AgInSn [R-3m], with the lattice vectors of AgAuSn
functional: HSE
computed band gap: 0.0 eV

ZnGa2HfN4 [I-42m]
functional: PET-OMat-S (machine-learned potential)
bulk modulus: 152 GPa

zinc diphosphide [I4_122], with the lattice vectors of CdP2
functional: GW (G0W0 from PBEsol)
computed band gap: 0.9 eV
observed: unstrained ZnP2 (β): band gap = 1.6 eV (single crystal, direct, forbidden transition, E perpendicular to c, optical absorption)

TaAu [P4/nmm], with the lattice vectors of TaPt
functional: r²SCAN
density of states within about 0.2 eV of the Fermi level: 0.936 states/eV per atom
mean Fermi velocity: 3.070 10⁵ m/s

La2Ti4PdRh3 [Amm2]
functional: GGA-PBEsol
remark: doubtful: it relaxed to a cell whose proportions differ from the given one's by over 8%
longitudinal speed of sound in a polycrystal: 4.667 km/s
transverse speed of sound in a polycrystal: 2.087 km/s
elastic Debye temperature: 260.3 K

ordered Zn0.5Hg0.5Se0.25Te0.75 [P3m1], (10-10) plane strained biaxially by -2.4%
functional: SG4
lowest optical phonon at the zone centre (negative if imaginary): 15.89 cm⁻¹

silica [P2_1]
functional: BKS (force field)
volume: 15 Å³/atom
observed: SiO2 (P3221): volume = 12.57 Å³/atom (diffraction)

LiZrRhPb [F-43m]
functional: GGA-PBEsol
shear modulus (Hill average): 58.93 GPa
Young's modulus (Hill average): 153.1 GPa
elastic constant C11: 178.8 GPa
elastic constant C12: 101.3 GPa
elastic constant C44: 78.13 GPa

ullmannite-type IrSbS
functional: r²SCAN
volume: 19 Å³/atom
observed: IrSbS (Pca21): volume = 18.23 Å³/atom (diffraction)

Ta3W [P2/m]
functional: r²SCAN
electron-phonon coupling constant λ: 0.648
electrons' mean free path at 300 K: 5.250 nm

Bi2ScAlO6 [R-3]
functional: GGA-PBEsol
volume: 12 Å³/atom

LiBeP [P-6m2]
functional: MS2
volume: 15 Å³/atom
observed: LiBeP (P4/nmm): volume = 13.15 Å³/atom (diffraction)